Computed values

Formula, Symmetry, lab value, Method, Mean atomic volume [Å^3/atom]
silicon carbide, P-6m2, "SiC (24-layer polytype, R3m): volume 10.37 Å³/atom (diffraction)", MACE-MPA-0+D3(BJ) (machine-learned potential), 10.6
Ge4Si3Sn3, Cm, -, DFT-PBE, 26.2